Calculated properties

DFT (PBEsol) run on Magnéli phase V5O9 (space group P-1), +0.8% biaxial strain in the (001) plane finished: volume = 9.9 Å³/atom [expt.: unstrained V5O9 (P-1): volume = 10.00 Å³/atom (diffraction)]
AM05 run on ordered NaMnP0.5As0.5 (space group P4mm, no. 99), ↑↓↑↓ spin stacking of (110) planes (remark: doubtful: it includes the strain energy of another functional's geometry) finished: energy relative to the ferromagnetic start = 88.80 meV per Mn atom
SevenNet-0 (machine-learned potential) run on ordered ScTa0.5Nb0.5Se3 (space group R3, no. 146), biaxial ε_∥ = +3%, (0001) plane finished: energy relative to the unstrained cell = 12.24 meV/atom, mean in-plane stress, positive in tension = 2.748 GPa
PBE+D3(BJ) run on ordered Ta0.25Nb0.75SSe (space group P3m1, no. 156), biaxial ε_∥ = +1.2%, (0001) plane (remark: doubtful: the average over energy may be far from the value at the Fermi level itself, and can even change the other way) finished: density of states within about 0.4 eV of the Fermi level = 0.687 states/eV per atom
MACE-MPA-0 (machine-learned potential) run on strontium aluminum zirconium oxide (SrAl2ZrO6) (space group I-42m, no. 121) finished: volume = 10.5 Å³/atom
optB88-vdW run on platinum palladium nickel silicide (PtPd2Ni3Si3) (space group Pm, no. 6), biaxial ε_∥ = -1%, (001) plane finished: volume = 13.3 Å³/atom
r2SCAN meta-GGA run on ordered GeZr0.5Hf0.5O3 (space group P4/mmm, no. 123) (remark: doubtful) finished: hole mass (harmonic mean over directions) = 1.627 m_e
r2SCAN+SOC run on vanadium ruthenium antimonide (VRuSb) (space group F-43m, no. 216), fixed NbRuSb cell finished: longitudinal speed of sound in a polycrystal = 4.807 km/s, transverse speed of sound in a polycrystal = 2.374 km/s, elastic Debye temperature = 294.8 K
PET-OMat-S (machine-learned potential) run on titanium vanadium oxide (Ti3VO8) (space group C222, no. 21), under uniaxial strain of -3% in the [100] direction finished: energy relative to the unstrained cell = 5.088 meV/atom, uniaxial stress, positive in tension = -4.503 GPa
MACE-MPA-0 (machine-learned potential) run on intermetallic Rh3Cu3Al2 (space group R-3m, no. 166) finished: elastic constant C11 = 242.0 GPa, elastic constant C12 = 159.2 GPa, elastic constant C13 = 98.46 GPa, elastic constant C33 = 245.0 GPa, elastic constant C44 = 17.22 GPa
DFT (PBEsol) run on Hf4CN3 (space group C2/m, no. 12), C2/m atomic arrangement with 46% mixed pairs finished: volume = 11.5 Å³/atom
PBE+rVV10L run on TiB (space group Pnma), -0.5% biaxial strain in the (001) plane finished: density of states within about 0.2 eV of the Fermi level = 0.488 states/eV per atom
DFT (PBEsol) run on tin germanide (SnGe2) (space group I4/mmm, no. 139) finished: density = 7.009 g/cm³, mean distance to the nearest neighbour = 2.889 Å, lattice constant a = 3.476 Å, lattice constant c = 10.35 Å, shortest distance from Sn to another atom = 3.142 Å
DFT-LDA run on lead palladium sulfide (PbPd3S4) (space group Pmmm, no. 47) finished: density = 6.670 g/cm³, mean distance to the nearest neighbour = 2.348 Å, lattice constant a = 3.438 Å, lattice constant b = 3.623 Å, lattice constant c = 13.09 Å, mean distance from the Pd site to its 4 nearest neighbours = 2.297 Å
r2SCAN+rVV10 run on Ti4CN3 (space group Pmmm, no. 47) finished: density of states within about 0.2 eV of the Fermi level = 0.380 states/eV per atom
rev-vdW-DF2 run on Si2GeO6 (space group C2, no. 5) finished: calculated smallest direct gap = 4.965 eV
MACE-MPA-0 (machine-learned potential) run on ordered In0.75Ga0.25Te (space group I422, no. 97) finished: lowest optical phonon at the zone centre (negative if imaginary) = -30.52 cm⁻¹
vdW-DF run on intermetallic Mn3CoNi4 (space group Cmmm, no. 65) finished: density of states within about 0.2 eV of the Fermi level = 0.846 states/eV per atom, spin polarisation near the Fermi level = -36.55 %, largest spin moment on one atom = 3.384 μB
DFT (PBE) run on YSc2N3 (space group C2/m) finished: volume = 12.6 Å³/atom
PET-OMat-S (machine-learned potential) run on Li18Ga5Si3 (space group P3m1) finished: shear modulus (Hill average) = 19.71 GPa, Young's modulus (Hill average) = 48.72 GPa, elastic constant C11 = 60.79 GPa, elastic constant C12 = 25.26 GPa, elastic constant C13 = 6.04 GPa, elastic constant C33 = 80.67 GPa
PBE+D3(BJ) run on R-Nb2O5 finished: formation energy = -2.56 eV/atom [expt.: Nb2O5 (phase not stated): formation enthalpy = -455.2 kcal/mol (298 K, combustion calorimetry)]
r2SCAN meta-GGA run on ordered Sn0.625Ge0.375 (space group P-43m, no. 215) finished: density of states within about 0.2 eV of the Fermi level = 0.024 states/eV per atom
DFT-LDA run on SbBP2 (space group P3m1, no. 156) finished: density of states within about 0.4 eV of the Fermi level = 0.217 states/eV per atom
PET-OMAD-S+D3(BJ) (machine-learned potential) run on Ga3P2As (space group Imm2), -2.4% uniaxial strain along [001] finished: energy relative to the unstrained cell = 2.729 meV/atom, uniaxial stress, positive in tension = -1.761 GPa
BLYP run on potassium lanthanum titanium oxide (KLaTi2O6) (space group I-42m, no. 121) finished: calculated smallest direct gap = 1.835 eV
LDA+SOC run on TiWSiGe (space group Pmm2) (remark: doubtful: it includes the strain energy of another functional's geometry) finished: formation energy = -0.27 eV/atom
PET-OMAD-S+D3(BJ) (machine-learned potential) run on indium gallium aluminum nitride (InGaAlN3) (space group Cm, no. 8) finished: bulk modulus = 174 GPa
SevenNet-0 (machine-learned potential) run on barium strontium ruthenium oxide (BaSrRuO4) (space group I4mm, no. 107), biaxial ε_∥ = -1.5%, (001) plane finished: volume = 14.8 Å³/atom
GW (G0W0@PBE) run on CaCd2P2 (space group P-3m1) finished: calculated smallest direct gap = 1.436 eV [expt.: band gap = 1.58 eV (powder, photoluminescence)]
SevenNet-0 (machine-learned potential) run on niobium nitride (NbN) (space group I41md, no. 109) finished: elastic constant C44 = 128.6 GPa, Poisson's ratio (Hill average) = 0.298, longitudinal speed of sound in a polycrystal = 7.913 km/s, transverse speed of sound in a polycrystal = 4.243 km/s, elastic Debye temperature = 632.8 K [expt.: NbN (hexagonal epsilon-NbN, P63/mmc): Poisson's ratio = 0.272 (ceramic, 300 K, ultrasonic interferometry), longitudinal speed of sound = 8.77 km/s (ceramic, 300 K, ultrasonic interferometry), transverse speed of sound = 4.91 km/s (ceramic, 300 K, ultrasonic interferometry); NbN (phase not stated): Debye temperature = 309 K]
DFT (PBEsol) run on TaNbC2 (space group P4/mmm), +1.5% biaxial strain in the (110) plane, other dimensions held finished: mean distance to the nearest neighbour = 2.222 Å, shortest distance from C to its first shell of neighbours = 2.222 Å, longest distance from C to its first shell of neighbours = 2.255 Å
DFT (PBE) run on tetragonal ZrO2, pressurized to 2 GPa finished: lattice constant a = 3.612 Å, lattice constant c = 5.247 Å, density = 5.978 g/cm³, mean distance to the nearest neighbour = 2.079 Å, shortest distance from O to its first shell of neighbours = 2.079 Å, longest distance from O to its first shell of neighbours = 2.079 Å [expt.: ZrO2 (tetragonal, P42/nmc) at ambient pressure: a = 5.11 Å (face-centred fluorite-type cell), density = 6.1 g/cm³ (high-temperature form)]